DFT results

According to SevenNet-0 (machine-learned potential), HfCu2Te3 in C2/m, monoclinic (-2.4% axial strain in the [100] direction) has a mean atomic volume of 25.2 Å³/atom. As measured, unstrained HfCu2Te3 (C2/m) has a volume of 24.42 Å³/atom (diffraction). At the PBEsol level, GeO2 in C2/m, monoclinic shows a mean atomic volume of 9.9 Å³/atom. Experiment gives GeO2 (P42/mnm) a volume of 9.20 Å³/atom (diffraction). At the PBEsol level, CsCl-type PbTe shows a mean atomic volume of 29.8 Å³/atom. In experiments on PbTe (Fm-3m), the volume is 29.18 Å³/atom (diffraction). According to rMS-RPBEl, Zn5RuSc in P4/mmm, tetragonal has a mean atomic volume of 16.9 Å³/atom. According to PBEsol, GaAl5P4Sb2 in Cm has a mean atomic volume of 22.9 Å³/atom. At the PBEsol level, GaCuPd2 in P4/mmm, tetragonal ((001)-plane biaxial strain: -0.8%) shows a mean atomic volume of 13.5 Å³/atom. At the PBEsol level, GaIn5P6 in P3m1, trigonal ((0001)-plane biaxial strain: -2%) shows a mean atomic volume of 23.8 Å³/atom. According to LDA, Sn2TiMnLa in I-4m2, tetragonal (remark: doubtful) has a mean atomic volume of 21.8 Å³/atom. According to PBEsol, Rh5Cr in P4/mmm, tetragonal has a mean atomic volume of 13.1 Å³/atom. According to PET-OMat-S (machine-learned potential), SnCu8 in I4/mmm, tetragonal has a mean atomic volume of 13.0 Å³/atom. At the MEAM (force field) level, Mn7Co in R-3m shows a mean atomic volume of 12.2 Å³/atom. At the HSE06+D3 level, trigonal Se in P3121 shows a mean atomic volume of 29.6 Å³/atom. As measured, Se (P3121) has a volume of 27.26 Å³/atom (diffraction).